{"compound": "Zr₃PdNiCuAl₃", "space_group": "P6̄", "method": "HSEsol+SOC", "calculated energy gap [eV]": 0.0}
{"compound": "Sc₃Hf₂TaRu₆", "space_group": "Cmmm", "method": "r2SCAN+rVV10", "atomic volume [Å^3/atom]": 16}
{"compound": "α-MnMoO4-type CrVO₄", "space_group": "C2/m", "system": "at 1.5 GPa", "method": "GGA-PBEsol", "calculated energy gap [eV]": 0.4, "observed": "CrVO4 (orthorhombic CrVO4-type (phase III), Cmcm) at ambient pressure: band gap = 2.62 eV (powder, 300 K, optical absorption)"}
{"compound": "Nd₂CuO₄", "space_group": "I4/mmm", "method": "PBEsol+SOC", "density of states within about 0.2 eV of the Fermi energy [states/eV per atom]": 1.405, "highest spin moment of any atom [μ_B]": 2.669, "largest magnitude of the atomic orbital moment μ_L [μ_B]": 2.167, "observed": "ordered moment = 1.3 μB (for Nd, 0.4 K, neutron diffraction)"}